Task: estimate the DFT-HSE06 result for monoclinic CdGeLi<sub>2</sub>Se<sub>2</sub>Te<sub>2</sub> (C2).
Answer: calculated energy band gap 1.96 eV

Task: estimate the PBEsol+U result for CuBiO2 (C2/m).
Answer: calculated energy band gap 0.92 eV

Task: estimate the DFT-HSE06 result for tetragonal IO<sub>2</sub>SbSn (I4mm).
Answer: calculated energy band gap 2.02 eV

Task: estimate the PBEsol0 result for orthorhombic tridymite (SiO2) (C2221).
Answer: calculated energy band gap 8.14 eV
Experimentally, SiO2 (amorphous, fused silica) has a band gap of 9.0 eV (298 K).

Q: What does BEEF-vdW give for InGaTe3 (Cmc21)?
A: The calculated energy band gap is 0.37 eV.

Q: What does SOGGA give for BiTeF (P63mc) (-2% biaxial strain in the (0001) plane)?
A: The calculated energy band gap is 1.36 eV.

Q: What does LDA+U give for monoclinic O<sub>4</sub>ScV (P2/c)?
A: The calculated energy band gap is 2.09 eV.
Experimentally, O4ScV (I41/amd) has an optical gap of 3.49 eV (77 K, lowest band of the luminescence excitation spectrum).

Task: estimate the DFT-HSE06 result for orthorhombic InN<sub>4</sub>Sc<sub>2</sub>Y (Pmm2) ((010) biaxial strain, ε = +1%).
Answer: calculated energy band gap 1.77 eV